Calculated properties

Crystal, Symmetry, Case, experiment, Functional, Remark, Result
Co2Mg, "Fd-3m, #227", spins parallel, -, DFT-r2SCAN, -, magnetization M 1.06 μB/atom
Mo5CrTa6, "Immm, #71", -, -, DFT-r2SCAN, -, D(E) averaged from about 0.4 eV below to about 0.4 eV above EF 0.810 states/eV per atom; isotropic shear modulus μ (Hill approximation) 72.43 GPa; modulus of elasticity (Hill average) 197.3 GPa; Poisson's ratio (Voigt–Reuss–Hill average) 0.362; vL (polycrystal) 4.940 km s⁻¹; transverse elastic wave velocity in the polycrystal 2.299 km s⁻¹
Hg2CdMgS4, "P3m1, #156", on the lattice of MgCdHg2Se4, -, DFT (LDA), doubtful: the gap is so narrow that the bands may be crossed or inverted, calculated band-gap energy 0.08 eV
Pd8Co4Fe, "C2/m, #12", at 8 GPa, -, DFT-PBEsol, -, magnetization M 1.02 μB/atom
Mn2Te, "Cmcm, #63", -, -, HISS, not the ground state, largest single-site spin moment (m_max) 3.961 μ_B
AuAsSe, "P21/m, #11", at 1.5 GPa, -, DFT-HSE06, -, calculated band-gap energy 0.00 eV
Sr2Pd4As3, I-4m2, at 2 GPa, -, DFT-r2SCAN, -, lattice parameter a 4.305 Å; unit-cell parameter c 19.84 Å; D_calc 7.456 g/cc; mean nearest-neighbor separation 2.639 Å; minimum distance from As to its nearest neighbors 2.402 Å; largest As–ligand distance in the first coordination shell 2.882 Å
GaPdTa6, "Pm-3, #200", -, -, PBEsol+DMFT, -, calculated band-gap energy 0.00 eV
MnNb2Zr, "P4/mmm, #123", +3% uniaxial strain along [110], -, DFT-PBEsol, -, calculated band-gap energy 0.00 eV
In4N3P, "Cm, #8", -, -, DFT-r2SCAN, -, D_calc 6.182 g/cc; mean nearest-neighbor separation 2.224 Å; lattice parameter a 13.62 Å; b 3.701 Å; unit-cell parameter c 6.393 Å; conventional unit-cell parameter β 117.5 °
WFeB2, Pnma, +2% uniaxial strain along [001], -, DFT-r2SCAN, -, D(E) averaged from about 0.4 eV below to about 0.4 eV above EF 0.457 states/eV per atom; elastic strain energy 3.466 meV/atom; uniaxial normal stress (compression negative) 5.769 GPa
alpha-nickel molybdate, -, +1.6% biaxial strain in the (100) plane, "unstrained NiMoO4 (C2/m): ordered moment 1.45 μB (for Ni, 1.5 K, neutron powder diffraction)", DFT-PBEsol, -, "largest single-site spin moment (m_max) 1.522 μ_B; elastic strain energy 4.186 meV/atom; average in-plane normal stress (+ tensile, − compressive) 3.486 GPa"